Calculated properties

| Compound | Space group | Method | Atomic volume [Å³/atom] | lab value |
|---|---|---|---|---|
| AlBa3HO4 | Pnma, no. 62 | r2SCAN+rVV10 | 17.0 | volume 17.20 Å³/atom (293 K, diffraction) |
| Zr6Hf2N | P-3m1, no. 164 | DFT (r2SCAN) | 20.8 | - |
| V2ThLa2N6 | I4/mmm, no. 139 | DFT (r2SCAN) | 13.6 | - |
| thortveitite-type indium disilicate | - | hybrid DFT (HSE06) | 12.0 | volume 11.89 Å³/atom (300 K, diffraction) |
| IrGa15Bi8O36 | P2, no. 3 | r2SCANh | 13.0 | - |
| K24Mg3AlI32 | Fm-3m | r2SCAN+rVV10 | 44.4 | - |
| potassium fluoride | F-43m, no. 216 | DFT (r2SCAN) | 25.2 | KF (Fm-3m): volume 19.11 Å³/atom (diffraction) |
| Y2Mo2O7 | I41/a | r2SCAN+U | 12.4 | Y2Mo2O7 (Fd-3m): volume 12.17 Å³/atom (diffraction) |
| Rb2C10Te3 | P2/m, no. 10 | r2SCAN+rVV10 | 20.4 | - |
| GaOF | Pmmn, no. 59 | rev-vdW-DF2 | 11.2 | - |
| HfTi2O | Cmmm | DFT (r2SCAN) | 14.5 | - |
| CdTa3P2S2 | P-62m, no. 189 | DFT (r2SCAN) | 18.2 | - |
| Hg2Pt | P4/mmm, no. 123 | DFT (r2SCAN) | 22.3 | volume 21.33 Å³/atom (diffraction) |
| TiTaW2C4 | R-3m | DFT-PBEsol | 10.4 | - |
| ordered Mg0.5Zn0.5GeAs0.5P1.5 | P1, no. 1 | r2SCAN+rVV10 | 21.4 | - |
| ordered Cs0.5Li0.5Al2SbTe2 | C2, no. 5 | optB86b-vdW | 32.3 | - |
| BaLa2O4 | Cmc21 | r2SCAN+rVV10 | 17.8 | - |
| Zr21Sc15B4C36 | P4mm, no. 99 | DFT (r2SCAN) | 12.8 | - |
| PtTe | P4_2/mmc, no. 131 | r2SCAN+rVV10 | 26.1 | PtTe (P63/mmc): volume 19.93 Å³/atom (diffraction) |
| Pt3Sc2Te3 | Imm2 | DFT (r2SCAN) | 23.8 | - |
| Ba4Sb6O19 | I41/amd | DFT (r2SCAN) | 15.2 | - |
| PdMn4 | I4/m, no. 87 | DFT (r2SCAN) | 14.7 | - |
| Ga6Zn3Ge3As4P8 | C2, no. 5 | DFT (r2SCAN) | 20.9 | - |
| GaHf2C | P6_3/mmc, no. 194 | DFT (r2SCAN) | 16.2 | - |
| HfNb4Si2Sb | C2/m | DFT (r2SCAN) | 17.5 | - |
| InRbSbTe | P-1, no. 2 | r2SCAN+rVV10 | 38.6 | - |
| Mg27TeSe26 | F-43m | HSEsol | 26.1 | - |
| V2Al7Be2RbO18 | R-3m, no. 166 | DFT (r2SCAN) | 10.7 | - |
| Ta2Zr5Mg2N10 | R-3m, no. 166 | DFT (r2SCAN) | 11.9 | - |
| strontium tellurate | Pbcn, no. 60 | DFT (r2SCAN) | 15.4 | volume 15.40 Å³/atom (295 K, diffraction) |
| WNbB | C2/m, no. 12 | DFT (r2SCAN) | 12.9 | - |
| LaCo2Al9 | P6/mmm | DFT (r2SCAN) | 17.1 | - |